Calculated properties

[PET-OMat-S (machine-learned potential)] Mo6NiS8 (R-3), at 4 GPa: volume = 17.0 Å³ per atom
[PBE] VTiO4 (Cmmm), (100) in-plane biaxial strain of -0.75%: net magnetic moment = 0.17 μB per atom
[PBE] In3Sc4N7 (R-3m), R-3m ordered phase, 14% dissimilar pairs: hole mass (harmonic mean over directions) = 0.426 m_e
[PBEsol] ordered Ta0.5Nb0.5Al3 (C2/m), (001) in-plane biaxial strain of +3.6%: longest distance from Al to its first shell of neighbours = 2.967 Å, strain normal to the (001) plane = -1.892 %
[GFN1-xTB (tight binding)] ordered In0.4Ga0.6P (R3m): bulk modulus = 71 GPa
[PET-OMat-S (machine-learned potential)] Pd3Ag2Cu7 (P-4m2): shear modulus (Hill average) = 44.82 GPa, Young's modulus (Hill average) = 121.3 GPa, elastic constant C11 = 166.5 GPa, elastic constant C12 = 127.6 GPa, elastic constant C13 = 117.7 GPa, elastic constant C33 = 176.7 GPa
[rVV10] ReSnS4 (P-6m2), at 1 GPa: volume = 20.4 Å³ per atom
[MACE-MPA-0 (machine-learned potential)] L12 ZnPt3, under uniaxial strain of +3% in the [001] direction: volume = 15.2 Å³ per atom [experimental value: unstrained ZnPt3 (Pm-3m): volume = 14.75 Å³/atom (diffraction)]
[RPBE] Al2NiRh (P4/mmm), (001) in-plane biaxial strain of -3.6%, no out-of-plane cell relaxation: density of states within about 0.2 eV of the Fermi level = 0.389 states/eV per atom, mean Fermi velocity = 5.106 10⁵ m/s, energy relative to the unstrained cell = 41.45 meV/atom, mean in-plane stress, positive in tension = -15.33 GPa
[LDA] MoW2Nb2 (C2/m), (001) in-plane biaxial strain of -2%: longest distance from Mo to its first shell of neighbours = 2.821 Å, strain normal to the (001) plane = 2.530 %
[r2SCAN] PtHfSi2 (Pmc2_1), (010) in-plane biaxial strain of -3.6%, no out-of-plane cell relaxation: density of states within about 0.2 eV of the Fermi level = 0.437 states/eV per atom, mean in-plane stress, positive in tension = -12.66 GPa
[LDA] RhHf2 (I4/mcm): density of states within about 0.2 eV of the Fermi level = 1.196 states/eV per atom
[LAK] ordered Hf0.4Ti0.6N (R-3m), under uniaxial strain of +2.4% in the [0001] direction: density of states within about 0.2 eV of the Fermi level = 0.370 states/eV per atom
[rigid-ion Morse (force field)] Sn2Si3O10 (C2): lowest optical phonon at the zone centre (negative if imaginary) = 33.56 cm⁻¹
[r2SCAN] Fe3C (Pnma): density of states within about 0.4 eV of the Fermi level = 0.545 states/eV per atom, spin polarisation near the Fermi level = -32.22 %, largest spin moment on one atom = 2.199 μB
[r2SCAN] Sc2In3AlN6 (Pmmm): lattice constant a = 3.186 Å, lattice constant b = 4.582 Å, lattice constant c = 9.563 Å, density = 6.487 g/cm³, mean distance to the nearest neighbour = 2.234 Å
[PBE] CdSnF6 (R-3), +4.5% biaxial strain in the (0001) plane: mean in-plane stress, positive in tension = 0.631 GPa
[PBE+D3(BJ)] ordered MoS1.75Se0.25 (P3m1), (0001) in-plane biaxial strain of -4.5%: energy relative to the unstrained cell = 68.05 meV/atom, mean in-plane stress, positive in tension = -14.65 GPa
[r2SCAN] ordered Si0.5Ge0.5 (P-6m2), (10-10) in-plane biaxial strain of -1.5%, no out-of-plane cell relaxation: lowest optical phonon at the zone centre (negative if imaginary) = 71.18 cm⁻¹
[PET-MAD-S 1.6 (machine-learned potential)] Zn2Cd3S3Se2 (Cm): shear modulus (Hill average) = 21.20 GPa, Young's modulus (Hill average) = 56.90 GPa, Poisson's ratio (Hill average) = 0.342, longitudinal speed of sound in a polycrystal = 4.210 km/s, transverse speed of sound in a polycrystal = 2.064 km/s, elastic Debye temperature = 239.0 K
[r²SCAN+D3(BJ)] chromium diiodide (P2_1): volume = 33.3 Å³ per atom [experimental value: CrI2 (Cmc21): volume = 33.43 Å³/atom (diffraction)]
[HSE06@PBE] aluminum trichloride (Cmcm): calculated band gap = 4.37 eV
[MEAM (force field)] PtNi3 (P2/m), at 12 GPa (remark: doubtful: it relaxed to a cell whose proportions differ from the given one's by over 8%): volume = 11.6 Å³ per atom
[BLYP] Ti2TaZrSi4 (Pmmm) (remark: doubtful: it includes the strain energy of another functional's geometry): formation energy = -0.21 eV per atom
[PBEsol] PdNi (R-3m): density = 10.79 g/cm³, mean distance to the nearest neighbour = 2.588 Å, lattice constant a = 2.651 Å, lattice constant c = 12.52 Å, mean distance from the Pd site to its 12 nearest neighbours = 2.620 Å
[PET-OMat-S (machine-learned potential)] Au2In (P63/mmc), at 15 GPa: volume = 17.5 Å³ per atom
[PET-OMat-S (machine-learned potential)] InScYN3 (P3m1), (10-10) in-plane biaxial strain of +1.6%, no out-of-plane cell relaxation: energy relative to the unstrained cell = 7.913 meV/atom, mean in-plane stress, positive in tension = 5.900 GPa
[PET-OMat-S (machine-learned potential)] Al2CuRu (P4/mmm): elastic constant C44 = 99.35 GPa, Poisson's ratio (Hill average) = 0.263, longitudinal speed of sound in a polycrystal = 6.309 km/s, transverse speed of sound in a polycrystal = 3.576 km/s, elastic Debye temperature = 498.2 K
[r2SCAN] ordered SnSe1.25S0.75 (Cm), (010) in-plane biaxial strain of -2%: lattice constant a = 12.87 Å, lattice constant b = 7.616 Å, lattice constant c = 7.540 Å, density = 5.318 g/cm³, mean distance to the nearest neighbour = 2.623 Å, shortest distance from S to its first shell of neighbours = 2.569 Å
[PBE] barium monogermanide (Cmcm), under uniaxial strain of +1% in the [001] direction: calculated band gap = 0.00 eV
[PBEsol] TiRuSi4 (R-3m): volume = 15.3 Å³ per atom
[PBE] honeycomb sodium iridate, under uniaxial strain of +2.4% in the [010] direction: calculated band gap = 0.00 eV [experimental value: unstrained Na2IrO3 (monoclinic layered honeycomb, C2/m): band gap = 0.34 eV (single crystal, 130 K, angle-integrated photoemission with in-situ potassium deposition)]